First-principles data

- stannite-type Cu2CdSiTe4: DFT (PBEsol) mean atomic volume 27.2 Å³ per atom
- dreyerite (bismuth vanadate), +1.2% biaxial strain in the (001) plane: DFT (r2SCAN) mean atomic volume 14.6 Å³ per atom; vs experiment: unstrained BiVO4 (I41/amd): volume 14.63 Å³/atom (diffraction)
- ScRh2NiB in P4/mmm, tetragonal: PET-OMat-S (machine-learned potential) mean atomic volume 13.3 Å³ per atom
- Ti2Si in I4/mcm, tetragonal: DFT (PBEsol) mean atomic volume 15.1 Å³ per atom
- YC2 (yttrium dicarbide) in C2/m, monoclinic: hybrid DFT (HSE06) mean atomic volume 13.1 Å³ per atom; vs experiment: YC2 (I4/mmm): volume 13.95 Å³/atom (diffraction)
- Sn7S5SeTe in R3m, rhombohedral: DFT (PBEsol) mean atomic volume 25.0 Å³ per atom
- ordered CdSn0.5Ge0.5As2 in Fmm2, orthorhombic: PET-OMat-S (machine-learned potential) mean atomic volume 28.0 Å³ per atom
- Cu3PO4 (copper(I) phosphate) in P-43m, cubic: DFT (PBEsol) mean atomic volume 11.0 Å³ per atom
- Ir2NiCuAl6 in Amm2, at 5 GPa: DFT (PBEsol) mean atomic volume 13.2 Å³ per atom
- Sr2AlNbO6 (strontium aluminum niobate) in P4/mmm, tetragonal: SevenNet-l3i5+D3(BJ) (machine-learned potential) mean atomic volume 12.3 Å³ per atom
- PtRu in R-3m: SevenNet-l3i5 (machine-learned potential) mean atomic volume 14.8 Å³ per atom
- Ta6FeAlGa in P-6, hexagonal, +0.5% uniaxial strain along [0001]: DFT (r2SCAN) mean atomic volume 16.6 Å³ per atom
- Pb3CdSe4 in I4/mmm, tetragonal: GFN1-xTB (tight binding) mean atomic volume 25.8 Å³ per atom
- ZnAl2SnN4 in P1, triclinic: hybrid DFT (HSE06) mean atomic volume 11.8 Å³ per atom
- Co6GaAl5 in Cmmm, orthorhombic: SevenNet-0 (machine-learned potential) mean atomic volume 11.7 Å³ per atom
- Rh5Ni4 in C2/m: DFT (PBEsol) mean atomic volume 12.2 Å³ per atom
- HfSiGe2 in Amm2, orthorhombic: DFT (r2SCAN) mean atomic volume 21.8 Å³ per atom
- KAlSe2 in I4/mcm, tetragonal, -1.2% biaxial strain in the (001) plane: DFT (r2SCAN) mean atomic volume 25.6 Å³ per atom
- SeS (selenium monosulfide) in P1, triclinic, +3% biaxial strain in the (001) plane: rev-vdW-DF2 (remark: doubtful: it relaxed to a cell whose proportions differ from the given one's by over 8%) mean atomic volume 25.4 Å³ per atom
- Zr3NbO8 in Pmm2, orthorhombic: DFT (r2SCAN) mean atomic volume 11.1 Å³ per atom
- C14H10N2 in P21/c: r²SCAN+D3(BJ) mean atomic volume 9.0 Å³ per atom; vs experiment: volume 9.51 Å³/atom (296 K, diffraction)
- Cd5Hg2Te7 in R3m, rhombohedral: Stillinger-Weber (force field) mean atomic volume 33.9 Å³ per atom
- PuCo3 in R-3m, rhombohedral: SevenNet-l3i5 (machine-learned potential) mean atomic volume 13.1 Å³ per atom
- Y3Ni3Mg2N2 in R-3m, rhombohedral: DFT (r2SCAN) mean atomic volume 16.8 Å³ per atom